hexagonal AlHf$_3$N$_2$ in #194, (10$\bar{1}$0) surface plane | r2SCAN meta-GGA | workfunction 3.4 eV
cubic Ba$_2$CeTcO$_6$ in #225 | r²SCAN+U | formation enthalpy -3.0 eV atom⁻¹
Ca3Y2Si3O12 in Ia-3d | r2SCAN meta-GGA | bulk modulus K 127 GPa
tetragonal Fe$_4$CoZn$_4$ in #139 | r2SCAN meta-GGA | formation enthalpy 0.0 eV atom⁻¹
trigonal Mn$_5$Ta$_4$O$_{15}$ in #158 | HSE06 hybrid DFT | theoretical band-gap energy 3.9 eV
monoclinic GdIn$_7$Se$_{20}$ in #4 | r²SCAN+rVV10 | cell volume per atom 29 Å³ per atom
Ni2SnSb in P-6m2 | r²SCAN+rVV10 | bulk modulus K 134 GPa
tetragonal Hf$_4$Ta$_4$GeSi$_8$As$_3$SeS$_3$ in #99 | r2SCAN meta-GGA | G 94 GPa | Young's modulus E 231 GPa
Sc5Ta6N12 in R-3m | DFT (PBEsol) | G 200 GPa | Young's modulus E 489 GPa
Nd2CuO4-type La$_2$PdO$_4$ | r2SCAN meta-GGA | cell volume per atom 15 Å³ per atom; vs measured: volume 14.82 Å³/atom (diffraction)
tetragonal TaV$_2$O$_6$ in #136 | r²SCAN+U | formation enthalpy -2.8 eV atom⁻¹
TlInS$_2$-III in #194 | r²SCAN+rVV10 | formation enthalpy -0.7 eV atom⁻¹
tetragonal MoO$_3$ in #122, (001) surface plane | r2SCAN meta-GGA (remark: may be polar) | surface energy σ 1.8 J m⁻²
triclinic ZnIn$_5$Al$_3$SnN$_{10}$ in #1, neutral N vacancy ($\mathrm{V_{N}}$), N-rich regime | r2SCAN meta-GGA | ΔE$_f$ 0.7 eV
tetragonal Na$_2$CaMn$_2$V$_2$SiO$_{12}$ in #142 | r2SCAN meta-GGA | net magnetization 0.0 Bohr magnetons per atom
trigonal Zr$_{11}$N$_{12}$ in #164, (0001) surface plane | r2SCAN meta-GGA | surface energy σ 0.4 J m⁻²
orthorhombic ErPdGa$_2$ in #63 | r2SCAN meta-GGA (remark: 4f moments left out) | net magnetization 0.0 Bohr magnetons per atom
tetragonal MgCoHfO$_4$ in #91 | r²SCAN+U | largest local moment 2.54 μ_B | μ_0M_s 0.00 T | energy change from FM to the most stable non-FM ordering -4 meV per magnetic atom
trigonal CsCa$_4$Hg$_2$TlC$_{16}$ in #164 | r²SCAN+rVV10 | bulk modulus K 86 GPa
orthorhombic CrGeTeO$_8$ in #20 | r²SCAN+rVV10 | cell volume per atom 16 Å³ per atom
cubic Ir$_3$Ge$_7$ in #229, (110) surface plane | r2SCAN meta-GGA | surface energy σ 1.2 J m⁻²
Mo13Sn2 in I4/mmm | r2SCAN meta-GGA | net magnetization 0.0 Bohr magnetons per atom
sudburyite (PdSb), (10$\bar{1}$0) surface plane | RPBE | DFT-RPBE adsorption energy E$_{ads}$ of O 1.54 eV | ΔE_OOH* (RPBE) 3.85 eV | difference in adsorption energy (O minus OOH) calculated with the RPBE functional -2.30 eV
CuAl2-type FeGe$_2$, As in dilute solid solution | r2SCAN meta-GGA | solution enthalpy ΔH$_{sol}$ of arsenic 0.16 eV | solution energy of As at the solubility limit 0.31 eV | As solute misfit volume ΔV 1.7 Å^3 | enthalpy of solution at saturation relative to that from the pure element 0.15 eV